| Crystal | Symmetry | System | Functional | Remark | Result | lab value |
|---|---|---|---|---|---|---|
| TiIn | P4/mmm | - | r²SCAN | - | resistivity times mean free path, ρλ (in the basal plane) 10.86 10⁻¹⁶ Ω m²; resistivity times mean free path, ρλ (along c) 16.23 10⁻¹⁶ Ω m² | - |
| rhombohedral As₂In₇P₅ | R3m, No. 160 | - | HSE06 | - | computed band gap 0.9 eV | - |
| orthorhombic AsCdPSn | I2₁2₁2₁, No. 24 | biaxially strained by +2% in the (100) plane | PBEsol | - | energy relative to the unstrained cell 4.580 meV/atom; mean in-plane stress, positive in tension 1.375 GPa | - |
| tetragonal AlAsB₂P₂ | I4̄m2, No. 119 | biaxially strained by -1% in the (001) plane | r²SCAN | - | lattice constant a 3.416 Å; lattice constant c 15.30 Å; density 3.451 g/cm³; mean distance to the nearest neighbour 2.078 Å; shortest distance from Al to its first shell of neighbours 2.300 Å; longest distance from Al to its first shell of neighbours 2.300 Å | - |
| tetragonal Mo₂Ta₃ | I4/mmm, No. 139 | - | PBEsol | - | lowest optical phonon at the zone centre (negative if imaginary) 70.70 cm⁻¹; resistivity from phonons at 300 K (in the basal plane) 7.080 μΩ cm; resistivity from phonons at 300 K (along c) 10.17 μΩ cm; electron-phonon coupling constant λ 0.508; electrons' mean free path at 300 K 9.881 nm | - |
| rhombohedral CGeSi₆ | R3m, No. 160 | uniaxial strain ε = +0.8% along [11̄00] | r²SCAN | - | volume 18 Å³/atom | - |
| cubic Ca₆Se₈Zr | Fm3̄m, No. 225 | - | HSE06 | - | computed band gap 2.6 eV | - |
| tetragonal BIn₃N₂P₂ | P4̄m2, No. 115 | biaxially strained by +1.5% in the (001) plane | r²SCAN | - | strain normal to the (001) plane -1.463 % | - |
| orthorhombic As₂BiLa₃ | Immm, No. 71 | - | r²SCAN+SOC | - | density of states within about 0.2 eV of the Fermi level 0.118 states/eV per atom | - |
| CsKRb2Mg4Bi4 | I4mm | - | PET-OMat-S (machine-learned potential) | - | volume 37 Å³/atom | - |
| rhombohedral ordered ScZn₀.₇₅Mg₀.₂₅ | R3̄m, No. 166 | - | r²SCAN | - | formation energy -0.3 eV/atom | - |
| trigonal Ca₂Cl₂S | P3̄m1, No. 164 | - | HSE06+D3 | - | lattice constant a 4.066 Å; lattice constant c 9.131 Å; density 2.326 g/cm³; mean distance to the nearest neighbour 2.758 Å | - |
| trigonal ordered Mg₀.₅Zn₀.₅Se | P3m1, No. 156 | - | LAK | - | computed band gap 2.5 eV | - |
| tetragonal MgNa₂Se₄Si | I4̄2m, No. 121 | - | SCAN | - | volume 27 Å³/atom | - |
| cubic HHfN | F4̄3m, No. 216 | - | SCAN | - | volume 10 Å³/atom | - |
| orthorhombic Pt₅Ta | Cmmm, No. 65 | - | EAM (force field) | without LO-TO splitting | highest zone-center phonon frequency 160 cm-1 | - |
| A15 V3Ge | Pm-3n | -1% uniaxial strain along [001] | PBEsol | - | volume 13 Å³/atom | unstrained V3Ge (Pm-3n): volume = 13.65 Å³/atom (diffraction) |
| ilmenite-type ZnTiO3 | R-3 | -1.2% biaxial strain in the (0001) plane | r²SCAN+D3(BJ)-ATM | - | lowest optical phonon at the zone centre (negative if imaginary) 145.0 cm⁻¹; mean electronic relative permittivity 5.303; long-wavelength refractive index (mean over directions) 2.303; birefringence (extraordinary less ordinary index) -0.203 | - |
| monoclinic AlLaO₈Ta₂ | P2/m, No. 10 | - | MACE-MPA-0 (machine-learned potential) | - | lowest optical phonon at the zone centre (negative if imaginary) 41.40 cm⁻¹ | - |
| cubic AsBa₂LuO₆ | Fm3̄m, No. 225 | - | PBEsol | - | volume 13 Å³/atom | - |
| tetragonal AgAt₄In | I4̄, No. 82 | +1.6% biaxial (001) strain at constant perpendicular cell length | r²SCAN0+SOC | - | computed smallest direct gap 2.163 eV | - |
| tetragonal CaCo₂SbSi | I4mm, No. 107 | biaxially strained by +2.4% in the (001) plane | r²SCAN | without LO-TO splitting | highest zone-center phonon frequency 365 cm-1 | - |
| NaInZrF6 | P312 | - | r²SCAN | - | hole mass (harmonic mean over directions) 1.996 m_e | - |
| Mg2PdAg | Fm-3m | - | r²SCAN | - | elastic constant C44 55.75 GPa; Poisson's ratio (Hill average) 0.332; longitudinal speed of sound in a polycrystal 4.491 km/s; transverse speed of sound in a polycrystal 2.255 km/s; elastic Debye temperature 294.1 K | - |
| Ti3C2Sn MAX phase | P63/mmc | - | HSE06 | - | computed band gap 0.0 eV | - |
| orthorhombic MoNi₃ | Pmmn, No. 59 | - | PBEsol | without LO-TO splitting | highest zone-center phonon frequency 279 cm-1 | - |
| cubic HfIr₂Zn | Fm3̄m, No. 225 | - | SCAN | - | volume 15 Å³/atom | - |
| CsKAgF5 | Pmmm | - | HSE06 | doubtful: it relaxed to a cell whose proportions differ from the given one's by over 8% | formation energy -2.0 eV/atom | - |
| orthorhombic Br₂ClRb₃ | Immm, No. 71 | - | PBEsol | - | mean electronic relative permittivity 2.526; long-wavelength refractive index (mean over directions) 1.589 | - |
| tetragonal LaPd₂Ti | P4/mmm, No. 123 | - | r²SCAN+SOC | - | formation energy -0.6 eV/atom | - |
| tetragonal BCuS₂ | I4̄2d, No. 122 | - | PBEsol | - | shear modulus (Hill average) 67.34 GPa; Young's modulus (Hill average) 171.8 GPa; elastic constant C11 191.1 GPa; elastic constant C12 98.73 GPa; elastic constant C13 97.28 GPa; elastic constant C33 180.2 GPa | - |
| monoclinic Ga₂Se₃ | - | - | r²SCAN | - | formation energy -0.7 eV/atom | Ga2Se3 (phase not stated): formation enthalpy = -405.85 kJ/mol (298 K) |